DFT results

According to PBE, HfNb3O8 (space group C2/m, No. 12) has a volume of 12 Å^3/atom.
According to PBEsol, a 2D slab of HfSnS2Se2 (strained +1.6% along both in-plane axes) has a mean density of states in a window of roughly ±0.2 eV centred on E_F of 0.120 states/eV per atom, a strain energy per atom of 4.336 meV atom⁻¹ and a mean in-plane 2D stress (positive = tensile) of 1.143 N/m.
At the MACE-MPA-0 (machine-learned potential) level, W3MoC4 (space group Amm2) (+0.75% uniaxial strain along [100]) shows a strain energy per atom of 1.067 meV atom⁻¹ and a uniaxial stress (tension positive) of 4.432 GPa.
According to LDA, NaMoO3 (space group Pm-3m, No. 221) has a volume of 11 Å^3/atom.
At the vdW-DF-cx level, LaPbAlNbO6 (space group F-43m) shows a mean density of states in a window of roughly ±0.2 eV centred on E_F of 0.514 states/eV per atom.
When CaZn2Sb2 (P-3m1) at ambient pressure is measured, the band gap is 0.26 eV (polycrystal, thermal gap from the Seebeck maximum). At the r²SCAN level, CaZn2Sb2 (space group P-3m1, No. 164) (pressure: 0.5 GPa) (remark: doubtful: the gap is so narrow that the bands may be crossed or inverted) shows a calculated smallest valence-to-conduction band gap at the same k-point of 0.136 eV.
According to PET-MAD-S 1.6 (machine-learned potential), In2GaP2As (space group P3m1) has a volume of 25 Å^3/atom.
According to r2SCAN+rVV10, Sc2TaVO8 (space group I-4, No. 82) (under biaxial strain of +3% in the (001) plane, other dimensions fixed) (remark: doubtful) has an electron effective mass of 3.76 m_0.
At the r2SCAN+rVV10 level, Ba3MgNb2O9 (space group P-3m1, No. 164) (-1.2% strain applied along the [0001] axis) shows an electron effective mass of 0.77 m_0.
According to PBE0@PBE, MgPbGe2N4 (space group Cm, No. 8) (remark: doubtful: the k-points may have missed a band edge, or a crossing of bands) has a calculated E_gap of 2.8 eV.
At the PBE level, MgSnN2 (space group I-42d, No. 122) shows a volume of 14 Å^3/atom.
According to mBJ, NaAgH2O2 (space group Pma2, No. 28) (+2.4% biaxial strain parallel to (010)) has a calculated smallest valence-to-conduction band gap at the same k-point of 3.013 eV.